Calculated properties

compound; symmetry; case; theory; remark; highest Γ-point phonon frequency [cm^-1]; experiment
BaAuPb₃; I4mm; on the lattice of BaAuIn3; HSE06; without LO-TO splitting; 150; -
CdCu₄S₄Se; R3m; -; r²SCAN; without LO-TO splitting; 316; -
NaLiZnPbSe₄; Pc; -; r²SCAN; without LO-TO splitting; 325; -
In₂Au₃As₅; R3m; -; GGA-PBEsol; without LO-TO splitting; 208; -
ScTiAu2; Pmma; -; SevenNet-l3i5 (machine-learned potential); without LO-TO splitting; 194; -
PtTeBr₂; P2₁/m; -; r2SCAN+rVV10; without LO-TO splitting; 221; -
LaAu₅; F4̄3m; -; HSE06; without LO-TO splitting; 204; -
Mo₂Si; I4/mcm; -; r²SCAN; without LO-TO splitting; 475; -
Sr2AsBr; R-3m; -; r²SCAN; without LO-TO splitting; 160; -
MnP-type nickel monosilicide; Pnma; +2% biaxial strain in the (100) plane, other dimensions held; GGA-PBEsol; without LO-TO splitting; 389; NiSi (Pnma): highest zone-centre phonon = 398 cm⁻¹ (film, Raman scattering at room temperature)
Ta₄W; R3̄m; -; HSE06; without LO-TO splitting; 176; -
Mg₅CdS₂Se₂Te₂; P1; on the lattice of Mg5ZnS2Se2Te2; HSE06; without LO-TO splitting; 355; -